Calculated properties

[LDA] CaZnCdTeO6 (R3): atomic volume = 11.9 Å³ per atom
[r²SCAN] Ni2AuSn4 (R-3m, rhombohedral), +3.6% biaxial strain in the (11-20) plane: atomic volume = 20.5 Å³ per atom
[PBEsol] Sr3Zn2Sn2 (Immm, orthorhombic), +3% biaxial strain in the (001) plane: atomic volume = 31.3 Å³ per atom
[PET-MAD-S 1.6 (machine-learned potential)] A15 triniobium aluminide (Pm-3n, cubic): atomic volume = 17.5 Å³ per atom
[PBEsol] NbCo2 (P63/mmc), +0.8% biaxial strain in the (0001) plane: atomic volume = 12.4 Å³ per atom [expt.: unstrained NbCo2 (Fd-3m): volume = 12.95 Å³/atom (diffraction)]
[PBEsol] YPd2Zn (Pmma, orthorhombic): atomic volume = 18.3 Å³ per atom
[PET-OMat-S (machine-learned potential)] titanium monoselenide (TiSe) (Pnma, orthorhombic), -0.8% uniaxial strain along [001]: atomic volume = 17.5 Å³ per atom [expt.: unstrained TiSe (Pnma): volume = 17.56 Å³/atom (diffraction)]
[PET-MAD-S 1.6 (machine-learned potential)] Ca2TiRh3 (R-3m, rhombohedral): atomic volume = 18.2 Å³ per atom